Calculated properties

formula  symmetry  case  functional  theoretical band gap [eV]  measured
tetragonal V4MnAl  P4/mmm, tetragonal  -  MS-B86bl  0.0  -
ScBiSb2Se6  Cm  sheet, 2 layers  HISS  0.9  -
triclinic CuV2O6  P-1, triclinic  -  HSE06  3.3  -
PtIn2  Fm-3m  (311) surface, 5.8 Å film  HSE06  0.0  -
monoclinic Ti3Al7  C2/m, monoclinic  -  HSE06  0.0  -
PtAu4Ag4  I4/mmm  (110) surface, 12.1 Å film  HSE06  0.0  -
tetragonal SrCuNiP2  I-4m2, tetragonal  (100) surface plane, film thickness 10.0 Å  r2SCAN  0.0  -
Rb2O  -  (10-10)-oriented slab, about 14 Å thick, with potassium in place of the outermost rubidium  PBEsol  0.3  -
orthorhombic CaHfS3  Pnma, orthorhombic  (100) surface plane, film thickness 3.5 Å  HSEsol  1.3  -
CoAuSn4  -  (10-10)-oriented slab, approx. thickness: 8 Å, orientation: {211} (parent cubic basis), substitution: In for outermost Sn  HSE12s  0.0  -
orthorhombic Ta3Mn3Co3AlGa2  Imm2, orthorhombic  -  r2SCAN  0.3  -
hexagonal YRhIn  P-62m, hexagonal  (10-10) surface plane, film thickness 12.8 Å  PBEsol  0.0  -
tetragonal CoPt2Pd2  I4/mmm, tetragonal  (110) surface plane, film thickness 5.7 Å  PBEsol  0.0  -
trigonal ordered ZrNi2In0.5Ga0.5  P-3m1, trigonal  (11-20) surface plane, film thickness 10.4 Å  r2SCAN  0.0  -
monoclinic MgPbBr4  P2/m, monoclinic  free-standing 2D crystal, 2 layers thick  HISS  4.1  -
hexagonal Hf3ZrIn3  P63/m, hexagonal  (0001) surface plane, film thickness 12.5 Å  optB88-vdW  0.0  -
rhombohedral Ba2MgAu6Si  R-3m, rhombohedral  -  HSE06  0.0  -
tetragonal CaMn4Ge6  I-42m, tetragonal  (001) surface plane, film thickness 4.4 Å  HSEsol  0.0  -
Al3VO6  Cm  -  PBEsol  0.0  -
hexagonal MoNiAs  P-62m, hexagonal  (10-10) surface plane, film thickness 20.6 Å  HSE06  0.0  -
tetragonal MnCo2Al3  P4/mmm, tetragonal  (110) surface plane, film thickness 6.0 Å  HSE12s  0.0  -
tetragonal Ti3Ni5  P4/mmm, tetragonal  (110) surface plane, film thickness 6.5 Å  HSE06  0.0  -
La2RuIr3  P63/mmc  -  HSE06  0.0  -
InBi  P4/nmm  -  r²SCAN+D3(BJ)  0.0  -
tetragonal V3Rh2Pt  P4/mmm, tetragonal  (110) surface plane, film thickness 7.6 Å  HSEsol  0.0  -
rhombohedral Sc4PtNi2Au  R-3m, rhombohedral  (10-10) surface plane, film thickness 6.6 Å  HSE06  0.0  -
BiInSe3  Pnma  (001) surface, 13.5 Å film  HSE03+SOC  1.4  BiInSe3 (alloy, R-3m): band gap = 0.85 eV (film, optical)
Mn2Co3Ge  P-3m1  (10-10) surface, 10.4 Å film  GAM  0.0  -
monoclinic Pt2Ni2Cu5Al  C2, monoclinic  (100) surface plane, film thickness 6.3 Å  r2SCAN  0.0  -
Zr3N2  R3m  (11-20) surface, 9.6 Å film  PBEsol  0.0  -
tetragonal BaPt4In6  I-42m, tetragonal  (001) surface plane, film thickness 10.0 Å  r2SCAN  0.0  -
orthorhombic Mg5ZnGa6  Immm, orthorhombic  (001) surface plane, film thickness 6.3 Å  HISS  0.0  -